{"formula": "PdNiSi2", "sg": "P21", "case": "(100) surface, 13.6 Å film", "xc": "WC", "calculated band gap [eV]": 0.00}
{"formula": "ordered CdSe0.5Te0.5", "sg": "No. 156", "xc": "HSE06@PBE", "calculated band gap [eV]": 0.88}
{"formula": "L12 ScPt3", "sg": "Pm-3m", "case": "(111) surface, 6.9 Å film", "xc": "LDA+SOC", "calculated band gap [eV]": 0.00}
{"formula": "In3AlGa2N6", "sg": "P31m", "case": "(10-10) surface, 5.1 Å film", "xc": "HSE06@PBE", "calculated band gap [eV]": 1.57}
{"formula": "C2 F1 Sc3", "sg": "No. 164", "case": "(11-20) face, 6.6 Å slab", "xc": "DFT-HSE06", "calculated band gap [eV]": 1.44}
{"formula": "In2 Sn1", "sg": "No. 12", "xc": "DFT-PBEsol", "calculated band gap [eV]": 0.00}
{"formula": "disilicon dinitride oxide (Si2N2O)", "case": "(110) film, thickness ~9 Å, As replacing the outermost N atoms", "xc": "HSE06@PBE", "calculated band gap [eV]": 1.50}
{"formula": "Al1 Cd1 Ga1 S4", "sg": "No. 5", "xc": "HSE06@PBE", "calculated band gap [eV]": 3.48}
{"formula": "ordered Ge0.25Si0.75O2", "sg": "No. 71", "xc": "PBE0@PBE", "calculated band gap [eV]": 6.27}
{"formula": "SrBi3", "case": "(111) film, about 12 Å thick, with Tl for the outermost Bi", "xc": "PBE+D3(BJ)", "calculated band gap [eV]": 0.00}
{"formula": "face-centered cubic technetium", "case": "(001) face, 15.5 Å slab", "xc": "DFT (LDA)", "calculated band gap [eV]": 0.00, "observed": "bulk Tc (phase not stated): band gap = 0 eV (metallic, no gap)"}
{"formula": "La2O3", "sg": "P-3m1", "xc": "DFT-HSE06", "calculated band gap [eV]": 5.38, "observed": "band gap = 5.4 eV (single crystal, optical absorption edge)"}
{"formula": "alpha-PbO2-type germania", "xc": "DFT-PBEsol", "calculated band gap [eV]": 1.90, "observed": "GeO2 (rutile, P42/mnm): band gap = 4.6 eV"}
{"formula": "Bi3 S2 Sb1 Te4", "sg": "No. 8", "case": "sheet, 2-layer", "xc": "PBE0@PBE", "calculated band gap [eV]": 1.44}
{"formula": "ordered Au2PbP1.5Sb0.5", "sg": "No. 8", "xc": "DFT-PBEsol", "calculated band gap [eV]": 0.00}
{"formula": "Hf2 N2 O1", "sg": "No. 139", "case": "(101) face, 11.2 Å slab", "xc": "HSE06@PBE", "calculated band gap [eV]": 3.55}
{"formula": "Ru1 Sc1", "case": "(110) film, thickness ~9 Å, Hf replacing the outermost Sc atoms", "xc": "DFT-r2SCAN", "calculated band gap [eV]": 0.00}
{"formula": "Cu3 S2 Se2 Ta1", "sg": "No. 35", "xc": "DFT-HSE06", "calculated band gap [eV]": 2.67}
{"formula": "ordered PtS0.5Se1.5", "case": "sheet", "xc": "HSE03", "calculated band gap [eV]": 1.88}
{"formula": "anatase titania", "sg": "No. 141", "case": "(100) face, 3.8 Å slab", "xc": "HSEsol", "calculated band gap [eV]": 4.20, "observed": "bulk TiO2 (anatase, I41/amd): band gap = 3.2 eV (bulk value)"}
{"formula": "Hg2 Mg1 Te3", "sg": "No. 119", "case": "(100) face, 6.9 Å slab", "xc": "HSE06@PBE", "calculated band gap [eV]": 1.69}
{"formula": "ordered Ge0.125Si0.875", "sg": "No. 35", "case": "(010) face, slab thickness 4.7 Å, H-passivated", "xc": "DFT (LDA)", "calculated band gap [eV]": 1.03}
{"formula": "Ge2 N4 Si1", "sg": "No. 11", "xc": "HSE06@PBE", "calculated band gap [eV]": 4.25}
{"formula": "Sc2TaNbO8", "sg": "Cmmm", "case": "(010) surface, 10.4 Å film", "xc": "DFT-PBE", "calculated band gap [eV]": 2.00}